Calculated properties

crystal  space group  case  experimental value  theory  remark  result
CoCrO4  Cmcm  -  volume 11.92 Å³/atom (diffraction)  r²SCAN+U  -  V/N 11.9 Å3/atom
BaSn2O5  Pnma  -  -  the study of doping limits (r²SCAN, against HSE06's band edges)  -  n-type doping limit below the conduction band minimum -0.46 eV; Fermi-level limit for hole doping, measured upward from the top of the valence band 1.09 eV
FeMoO4  P-1  -  -  r²SCAN+rVV10  -  V/N 13.1 Å3/atom
MoHfP (21-31) surface  P-62m  -  -  r²SCAN  -  surface energy γ 2.53 J/m²
Sn₂HgMgP₄  I-4  Hᵢ center  -  a hydrogen-like model (on r²SCAN+rVV10's band mass)  a hydrogen-like estimate  distance of the deepest charge transition level from the closer band edge, calculated with DD-RSH-CAM 0.01 eV; DD-RSH-CAM donor ionization energy of interstitial hydrogen (level below EC) 0.01 eV
Cu₁₆Cs₁₆PoSe₁₅  Fmm2  -  -  HSEsol  -  net spin moment 0.00 μB per atom
ThRu3C  Pm-3m  -  -  r²SCAN+rVV10  -  computed VBM–CBM gap 0.00 eV
ZnHg₂TeS₂  Cmc2₁  -  -  r²SCAN+rVV10  -  net spin moment 0.00 μB per atom
Fe2Co5Al  Pbam  -  -  r²SCAN  -  net spin moment 1.74 μB per atom
Mg7CdZn16As16  C2/m  -  -  B3LYP  -  computed VBM–CBM gap 0.68 eV
AlIr₃Pr₂ (11-26) surface  R-3m  -  -  r²SCAN  -  vacuum work function 3.38 eV
SnMg₂S₄  Pnma  -  -  r²SCAN  -  ΔEf -1.16 eV atom⁻¹
Mo₆InRbSe₆  P-6  -  -  r²SCAN  -  net spin moment 0.00 μB per atom
Al₃AgCs₂F₁₂ (0001) surface  R-3m  atoms: as cut  -  band alignment in G0W0 (on r²SCAN's bands)  -  IP (G0W0) 6.75 eV; EA (G0W0) -1.22 eV
Ag₂S (disilver sulfide)  Cmcm  -  -  r²SCAN+rVV10  with most of the surface rearranged  elongation of the Wulff shape 1.14; flatness of the equilibrium crystal habit 1.039; Wulff area ratio A_{hkl}/A_total for the dominant form 37 %; Wulff-averaged surface energy 0.54 J/m²; ΔEf (5 nm particle) -0.022 eV atom⁻¹; particle sphericity from the Wulff construction 0.91
Bi8CdGe7Se20  P3m1  -  -  r²SCAN+rVV10  -  net spin moment 0.00 μB per atom
PdBiTe  P2₁3  -  -  r²SCAN+rVV10  -  V/N 25.0 Å3/atom
GeSi₂Se₆  C2/c  -  -  r²SCAN+rVV10  -  ΔEf -0.38 eV atom⁻¹
Cs2LiSbBr6  Fm-3m  -  -  r²SCAN+rVV10  -  net spin moment 0.00 μB per atom
Sn₂Co₆B (100) surface  Fm-3m  -  -  r²SCAN  -  surface energy γ 1.60 J/m²
Hf₃Mg₅  P4/mmm  -  -  r²SCAN+rVV10  -  V/N 22.2 Å3/atom
VIn₃O₆  Ia-3  -  -  r²SCAN+U  -  net spin moment 0.00 μB per atom
MgTe₂O₅  Pbcn  -  -  r²SCAN  no self-trapped carrier was found  hole self-trapping energy 0.00 eV
L11 PtCu  R-3m  (01-12) surface  -  RPBE  on (01−12), nearest to Pt  dissociative adsorption barrier of gas-phase H₂ (RPBE) 0.11 eV; RPBE transition-state energy for H₂ dissociation 0.11 eV